Computed values

optB88-vdW run on Sr2Rh in Fm-3m (remark: without LO-TO splitting) finished: highest zone-center phonon frequency = 134 cm-1
PBEsol run on Sc2CuGa3 in P3m1 (remark: without LO-TO splitting) finished: highest zone-center phonon frequency = 266 cm-1
BEEF-vdW run on SrMg2As2 in I4/mmm (remark: without LO-TO splitting) finished: highest zone-center phonon frequency = 306 cm-1
LDA run on In2Al3P5 in I-4m2, at 1 GPa (remark: without LO-TO splitting) finished: highest zone-center phonon frequency = 455 cm-1
PET-OMAD-S (machine-learned potential) run on PbS in P21/m, at 1.5 GPa (remark: without LO-TO splitting) finished: highest zone-center phonon frequency = 245 cm-1; vs experiment: PbS (Fm-3m) at ambient pressure: highest zone-centre phonon = 65 cm⁻¹ (at 300 K)
PBEsol run on Ca2O2Cl3 in C2/m, -1% uniaxial strain along [100] (remark: without LO-TO splitting) finished: highest zone-center phonon frequency = 1143 cm-1
HSE06 run on IrRh2Zn in Cmmm (remark: without LO-TO splitting) finished: highest zone-center phonon frequency = 245 cm-1
PET-OMat-S (machine-learned potential) run on Na2AuCl in Fm-3m (remark: without LO-TO splitting) finished: highest zone-center phonon frequency = 136 cm-1
r2SCAN run on RbBiSTe in R3m (remark: without LO-TO splitting) finished: highest zone-center phonon frequency = 206 cm-1
PBEsol run on Mg2CdZn2Se5 in R3m, +0.5% biaxial strain in the (0001) plane (remark: without LO-TO splitting) finished: highest zone-center phonon frequency = 315 cm-1
PBEsol run on Pb3Sn3S4Se2 in P3m1 (remark: without LO-TO splitting) finished: highest zone-center phonon frequency = 231 cm-1
SevenNet-0 (machine-learned potential) run on Ti3Mo2Si2C7 in R3m, -2.25% biaxial strain in the (0001) plane, other dimensions held (remark: without LO-TO splitting) finished: highest zone-center phonon frequency = 839 cm-1
PET-MAD-S 1.6 (machine-learned potential) run on NaLaIn2Cl6 in R3 (remark: without LO-TO splitting) finished: highest zone-center phonon frequency = 251 cm-1
r2SCAN run on RbTaF6 in Fm-3m, +2% uniaxial strain along [001] (remark: without LO-TO splitting) finished: highest zone-center phonon frequency = 690 cm-1
PBEsol run on pyrite-type NiS2 in Pa-3 (remark: without LO-TO splitting) finished: highest zone-center phonon frequency = 398 cm-1; vs experiment: highest zone-centre phonon = 490 cm⁻¹ (Raman)
PET-MAD-S 1.6+D3(BJ) (machine-learned potential) run on Au2AsPSe8 in P1 (remark: without LO-TO splitting) finished: highest zone-center phonon frequency = 454 cm-1
PET-MAD-S 1.6+D3(BJ) (machine-learned potential) run on Cd2Zn3Se4Te in Imm2 (remark: without LO-TO splitting) finished: highest zone-center phonon frequency = 224 cm-1
r2SCAN run on InAlBAs3 in Pmn21 (remark: without LO-TO splitting) finished: highest zone-center phonon frequency = 591 cm-1
PET-OMat-S (machine-learned potential) run on IrPdCuGa in F-43m, at 5 GPa (remark: without LO-TO splitting) finished: highest zone-center phonon frequency = 218 cm-1
r2SCAN run on wurtzite CdS, -1.5% uniaxial strain along [1-100] (remark: without LO-TO splitting) finished: highest zone-center phonon frequency = 297 cm-1; vs experiment: CdS (F-43m): highest zone-centre phonon = 246 cm⁻¹ (film, 4.1 nm, 100 K, in situ resonant Raman)
PBEsol run on Hf3ZrO8 in P-4m2 (remark: without LO-TO splitting) finished: highest zone-center phonon frequency = 659 cm-1
PET-MAD-S 1.6 (machine-learned potential) run on Pb3CdS2Se2 in R3m, +3.6% shear strain between [11-20] and [1-100] (remark: without LO-TO splitting) finished: highest zone-center phonon frequency = 243 cm-1
PBEsol run on CaScCu2Ga2 in P-3m1 (remark: without LO-TO splitting) finished: highest zone-center phonon frequency = 247 cm-1
PET-MAD-S 1.6 (machine-learned potential) run on GaAl4AsSb4 in R3m, +3% biaxial strain in the (0001) plane (remark: without LO-TO splitting) finished: highest zone-center phonon frequency = 353 cm-1